| Formula | Symmetry | Case | Method | Remark | Result | expt. |
|---|---|---|---|---|---|---|
| cotunnite (PbCl2) | Pnma | (100) surface, 7.5 Å film | HSE06@PBE | - | computed band gap Eg 3.76 eV | PbCl2 (Pnma): band gap = 4.86 eV (probably a direct gap, at an unstated temperature, from optical spectra, on microcrystals embedded in NaCl) |
| Cs₂F₄I₂Pd(100) | C2/m | t_film = 4.4 Å | GGA-PBE | - | VBM depth below vacuum 5.32 eV | - |
| AuGa₂ | - | (111)-oriented slab, ca. 7 Å thick, outermost gallium exchanged for germanium | PBEsol+SOC | - | DOS within ~0.2 eV of EF 0.482 states/eV per atom | - |
| marcasite-type FeSe2 | Pnnm | (010) surface, 17.4 Å film | GGA-PBEsol | doubtful: the gap is so narrow that the bands may be crossed or inverted | computed band gap Eg 0.07 eV | bulk FeSe2 (Pnnm): band gap = 0.9 eV |
| Mg₄N₄Ti | P4̄3m | - | GGA-PBE | - | a-axis lattice constant 4.844 Å | - |
| BNbRu | P6̄2m | boron-site sulfur (S_{B}) (9-fold site), 16.7% S doping | GGA-PBE | - | DOS within ~0.4 eV of EF 0.564 states/eV per atom | - |
| GeO₄Ti | Pnc2 | titanium-site bismuth (Bi_{Ti}), on 1 of 4 sublattice sites | GGA-PBE | - | a-axis lattice constant 4.975 Å; b-axis lattice constant 4.616 Å; lattice constant c 5.539 Å; average distance from the dopant site to its 6 nearest neighbors 2.207 Å; atomic volume change ΔΩ/Ω0 5.652 % | - |
| NiRuSi₄ | - | (101)-oriented slab, slab thickness ca. 13 Å, Miller indices {111} in the underlying cubic lattice, Ge substitution at the outermost Si positions | GGA-PBEsol | - | E_vac − EF 4.53 eV | - |
| Ge₃N₈Si₂Sn | Pm | - | PET-OMat-S (machine-learned potential) | - | formation energy per atom -0.32 eV per atom | - |
| Ca2MgPdZn | Imm2 | (100) surface, 4.4 Å film | PET-MAD-S 1.6 (machine-learned potential) | - | specific surface energy 0.79 J m-2 | - |
| 2H-zinc monosulfide(101̄0) | - | t_film = 6.7 Å | GGA-PBEsol | doubtful: it includes the strain energy of another functional's geometry | specific surface energy 0.46 J m-2 | - |
| GeO₁₂Si₄Sn | C2 | - | r²SCANh | - | computed band gap Eg 5.23 eV | - |
| Al4PAs3 | Cm | (010) surface, 8.0 Å film | HSE06@PBE | - | computed band gap Eg 1.91 eV | - |
| orthorhombic copper germanium selenide(010) | - | t_film = 17.8 Å | DFT-LDA | doubtful | DOS within ~0.2 eV of EF 0.165 states/eV per atom | - |
| InO₆Sc₃ | R3 | - | SevenNet-l3i5 (machine-learned potential) | - | mean atomic volume 12.3 Å3/atom | - |
| GaB5Sb2As4 | Cm | - | r²SCAN | - | effective mass of electrons 0.35 m_0 | - |
| HfSnO4 | Cmmm | (010) surface, 10.2 Å film | GGA-PBEsol | - | VBM depth below vacuum 7.00 eV | - |
| Ga2ScAlP4 | I212121 | - | GGA-PBEsol | - | formation energy per atom -0.52 eV per atom | - |
| Al2TeSe | - | neutral Te vacancy in a sheet, 36-atom cell | DFT-LDA | doubtful | electron affinity χ 4.44 eV | - |
| Si3C2Ge | C2 | - | GGA-PBE | - | formation energy per atom 0.24 eV per atom | - |
| Hf3ZrO8 | Amm2 | Nb substituting for Hf (site 1 of 2), 1 in 6 | GGA-PBEsol | - | computed largest energy gap near the Fermi level 3.380 eV; computed gap between the highest occupied and lowest unoccupied levels 0.000 eV | - |
| chalcopyrite CuGaSe2 | I-42d | (110) surface, 4.0 Å film | GGA-PBE | - | mean distance to the closest neighbouring atom 2.373 Å; height difference between the highest and lowest nuclei in the film 2.846 Å; minimum distance between any two atoms 2.350 Å | - |
| Co₂HfSb₂Ti | R3m | titanium-site scandium (Sc_{Ti}), 25% Sc doping | GGA-PBEsol | - | a-axis lattice constant 4.197 Å; lattice constant c 20.56 Å; average distance from the dopant site to its 4 nearest neighbors 2.619 Å; atomic volume change ΔΩ/Ω0 1.287 % | - |
| GeSb₄SnTe₈ | - | isolated sheet | GGA-PBEsol | - | formation energy per atom -0.11 eV per atom | - |